Simulation summary

PBE gives the (1 1 0) surface of orthorhombic zirconium molybdenum silicide (ZrMoSi) (No. 69) (6.6 Å thick film) an electron work function of 3.79 eV. PBEsol gives a (100)-oriented film of rhenium cobalt boride (ReCoB) (film thickness ~8 Å) an electron work function of 5.39 eV. rev-vdW-DF2 predicts that a sheet of graphite (C) (P63/mmc) (3 layers) (remark: doubtful) has an electron work function of 4.45 eV. Experiment gives C (graphene, P63/mmc) a work function of 4.34 eV (monolayer, film). LDA gives cubic lanthanum hexaboride (1 1 1) (No. 221) (7.2 Å thick film) an electron work function of 4.63 eV. Experimentally, it has a work function of 2.8 eV (single crystal, (111) face, 300 K, field-emission retarding potential). PBE predicts that the (110) surface of Hf (Fm-3m) (14.0 Å film) has an electron work function of 2.84 eV. Experimentally, Hf (hcp, P63/mmc) has a work function of 3.9 eV (photoemission). WC predicts that orthorhombic ordered NbAs0.5P0.5 (1 0 0) (No. 44) (10.2 Å thick film) has an electron work function of 4.32 eV. r2SCAN+rVV10 gives the (1 1 0) surface of tetragonal hafnium titanium nitride (HfTi2N3) (No. 139) (6.5 Å thick film) an electron work function of 2.54 eV. PBEsol predicts that a (110)-oriented film of cobalt disilicide (approximately 8 Å thick, with Cu on the outermost Si sites) has an electron work function of 4.72 eV. AM05 predicts that a (111)-oriented film of intermetallic CuNi3 (film thickness ~8 Å) has an electron work function of 5.10 eV. LDA predicts that the (010) surface of ZrTiSi2 (Pmc21) (15.4 Å film) has an electron work function of 3.98 eV. PBE gives hexagonal tungsten disilicide (0001) (11.1 Å thick film) an electron work function of 4.32 eV. Experiment gives WSi2 (I4/mmm) a work function of 4.62 eV. r2SCAN gives orthorhombic intermetallic MnFe2Ni3 (1 1 0) (No. 47) (8.1 Å thick film) an electron work function of 4.78 eV. PBE gives tetragonal Ge1 Si1 W1 (1 0 0) (No. 107) (9.9 Å thick film) an electron work function of 4.79 eV. LDA gives a 2D form of rhombohedral S1 Ta1 Te1 (No. 160) (4-layer slab) (remark: doubtful) an electron work function of 5.13 eV. r2SCAN gives antimony on the selenium site (Sb_Se) (site 6 of 7) in a sheet of ordered PtSe1.75Te0.25 (14.3% Sb doping) (remark: doubtful) an electron work function of 5.43 eV. PBE predicts that hexagonal tantalum disilicide (0001) (8.7 Å thick film) has an electron work function of 4.18 eV. Experiment gives TaSi2 (P6222) a work function of 4.71 eV (298 K).